r-BS; HSE06; theoretical energy band gap 2.95 eV [observed: band gap 3.1 eV (rhombohedral layered r-BS, powder, 300 K, UV-visible absorption spectroscopy)]
AgScVSe4 (Imma); r²SCAN+rVV10; theoretical energy band gap 0.00 eV